Simulation summary

According to DFT-HSE06, Mg3V2O8 [R-3m] has a calculated band gap E_g of 5.0 eV. Experimentally, Mg3V2O8 (Cmce) has an optical gap of 3.85 eV (fundamental absorption boundary, optical absorption).
At the DFT-r2SCAN level, MgSnSbAs [I212121] shows a calculated band gap E_g of 0.7 eV.
At the DFT-r2SCAN level, the Co-Ni compound Co3Ni7 [C2/m] shows a calculated band gap E_g of 0.0 eV.
According to DFT-HSE06, the tungsten molybdenum sulfide WMoS4 [P-3m1] has a calculated band gap E_g of 1.3 eV. As measured, WMoS4 (alloy, P63/mmc) has a band gap of 1.4 eV (photoluminescence at ambient conditions).